Compound; Space group; Theory; Mean atomic volume [Å3/atom]; measured
BaCaLuSi2O2N2F5; I-4; r²SCAN; 13; -
MgHfAs2; R-3m; r²SCAN; 21; -
LiC2; P6/mmm; r²SCAN; 7; -
YWN3; Pnma; HSE; 15; -
Hf2Nb4Ge6Sb5Te; P4mm; r²SCAN; 20; -
LiBaAgSiS4; I-4; r²SCAN; 22; -
Tl3V5O14; P31m; r2SCAN+U+rVV10; 15; volume 15.29 Å³/atom (296 K, diffraction)
WReB4; Pmma; r²SCAN; 9; -
CuGeO3; C2/m; r2SCAN+U+rVV10; 12; CuGeO3 (Pmma): volume 11.95 Å³/atom (diffraction)
BiAsO4; I4_1/a; r²SCAN; 13; volume 12.58 Å³/atom (diffraction)
PbHg6Al8Te20; P1; r2SCAN+rVV10; 33; -
SnSi2P3; P4/m; r²SCAN; 30; -